Simulation summary

1. monoclinic IMgSbSe2 (C2/m): GGA-PBEsol calculated minimum direct energy gap 1.377 eV
2. tetragonal FSbYbZn (P4/nmm): DFT-LDA (remark: doubtful: the gap is so narrow that the bands may be crossed or inverted) calculated minimum direct energy gap 0.110 eV
3. coesite (O2Si): HSE06 hybrid DFT calculated minimum direct energy gap 7.840 eV, direction-averaged hole mass m_h (harmonic mean) 3.859 m_0; vs experiment: O2Si (P42/mnm): optical gap 8.75 eV (single crystal, 290 K, optical absorption threshold)
4. monoclinic ordered Ga0.6Al0.4P0.8Sb0.2 (Cm): HSE06 hybrid DFT calculated minimum direct energy gap 1.615 eV
5. monoclinic C10H10Br2O2 (Cc), at p = 2 GPa: r2SCAN0 calculated minimum direct energy gap 3.462 eV
6. monoclinic ordered Hf0.75Zr0.25S1.5Se0.5 (C2/m): HSE06 hybrid DFT calculated minimum direct energy gap 1.385 eV
7. triclinic C22H24O4 (P-1): GW (G0W0@PBE) calculated minimum direct energy gap 4.540 eV
8. trigonal Cl2O6P2Zr (P-3m1): HSE06+D3(BJ) calculated minimum direct energy gap 5.922 eV
9. thiourea (CH4N2S) phase VI (Pnma), at p = 1.5 GPa: HSE06+D3 calculated minimum direct energy gap 4.499 eV, direction-averaged hole mass m_h (harmonic mean) 1.807 m_0
10. orthorhombic C4HfSi3 (Amm2): HSE06 hybrid DFT calculated minimum direct energy gap 2.466 eV
11. monoclinic NaO8P3 (C2/m), -2% [001] uniaxial strain: HSE06 hybrid DFT calculated minimum direct energy gap 6.943 eV
12. monoclinic O4WZn (P2/c), at p = 20 GPa: HSE06 hybrid DFT calculated minimum direct energy gap 4.481 eV